TlI [Fm-3m]
functional: PBE
volume: 45.2 Å^3/atom
observed: TlI (Pm-3m): volume 36.99 Å³/atom (diffraction)

monoclinic Li₂S₃U [C2/m]
functional: r²SCAN
mass density: 4.79 g/cm³
energy relative to competing phases: -27 meV atom⁻¹
cohesive energy E_c: 4.61 eV atom⁻¹
density of states at the Fermi energy: 0.17 per eV per atom

rhombohedral FLaO [R3̄m]
functional: r²SCAN
E_form: -4.16 eV atom⁻¹
observed: formation enthalpy -1211 kJ/mol (powder, 298 K, oxide melt drop solution calorimetry)

hexagonal B₂Ca₅Ir₉Sn₂ [P6̄m2]
functional: r²SCAN
volume: 17.2 Å^3/atom

rhombohedral AgBiSe₂ [R3̄m]
functional: r²SCAN
mass density: 7.93 g/cm³
energy relative to competing phases: -2 meV atom⁻¹
cohesive energy E_c: 2.87 eV atom⁻¹
observed: AgBiSe2 (P-3m1): density 7.95 g/cm³ (300 K, X-ray density)

monoclinic F₁₂Fe₃Li₂Ni [P2]
functional: r2SCAN+U
E_form: -2.67 eV atom⁻¹

Li3MnN2 [I-42d]
functional: r²SCAN
net magnetic moment μ: 0.00 μB/atom

triclinic Ca₃Ir₂O₁₂Pb₃ [P1]
functional: r²SCAN
calculated energy gap: 0.00 eV